DFT results

When Ca3AlSb3 (Pnma) is calculated with r2SCAN+rVV10, the shear modulus G is 27.7 GPa, the Young's modulus (Y) is 68.4 GPa, the ν is 0.23, the mass density is 4.15 g/cm^3, the bulk modulus is 42.5 GPa and the universal anisotropy index (5G_V/G$_{R}$ + K$_{V}$/K$_{R}$ − 6) is 0.09. Experiment gives it a shear modulus of 24.6 GPa (polycrystal, 300 K, ultrasonic sound velocities), a density of 4.14 g/cm³ (orthorhombic, calculated from X-ray cell) and a bulk modulus of 39.1 GPa (polycrystal, 300 K, ultrasonic sound velocities).